DFT results

1. rock-salt CaS in Fm-3m: OFR2 (remark: without LO-TO splitting) top optical phonon 235 cm⁻¹ [experiment: highest zone-centre phonon = 229 cm⁻¹ (single crystal, infrared reflection)]
2. cubic KF (potassium fluoride) in #225: HSE06+D3 (remark: without LO-TO splitting) top optical phonon 202 cm⁻¹ [experiment: highest zone-centre phonon = 185.8 cm⁻¹]
3. tetragonal bismuthyl iodide in #129: PBE+D3 (remark: without LO-TO splitting) top optical phonon 428 cm⁻¹
4. AlTa2C MAX phase: revPBE (remark: without LO-TO splitting) top optical phonon 653 cm⁻¹
5. corundum-type Ta2Mg4O9 in #165: rVV10 (remark: without LO-TO splitting) top optical phonon 786 cm⁻¹ [experiment: highest zone-centre phonon = 823 cm⁻¹ (powder, 84 K, Raman scattering)]
6. AlTi2C MAX phase: r2SCAN+D4 (remark: without LO-TO splitting) top optical phonon 655 cm⁻¹
7. sylvite (muriate of potash): r²SCAN (remark: without LO-TO splitting) top optical phonon 145 cm⁻¹ [experiment: highest zone-centre phonon = 145.4 cm⁻¹]
8. Ca(OH)2 in P-3m1: r2SCANh (remark: without LO-TO splitting) top optical phonon 3855 cm⁻¹ [experiment: highest zone-centre phonon = 3645 cm⁻¹ (brucite type, powder, infrared spectroscopy)]
9. xenotime thulium(III) phosphate: PBE+D3 (remark: without LO-TO splitting) top optical phonon 1037 cm⁻¹ [experiment: highest zone-centre phonon = 1065 cm⁻¹ (single crystal, 295 K, polarised Raman scattering)]
10. rock-salt EuTe in Fm-3m: vdW-DF-cx (remark: without LO-TO splitting) top optical phonon 123 cm⁻¹ [experiment: EuTe (Fm-3m): highest zone-centre phonon = 110 cm⁻¹ (at 5 K, by far-infrared transmission, on a film)]
11. KTaO3 in Pm-3m: GGA-PBE (remark: without LO-TO splitting) top optical phonon 503 cm⁻¹ [experiment: highest zone-centre phonon = 543 cm⁻¹ (powder, 300 K, infrared reflectivity)]
12. rock-salt calcia: r²SCAN (remark: without LO-TO splitting) top optical phonon 284 cm⁻¹ [experiment: highest zone-centre phonon = 311 cm⁻¹]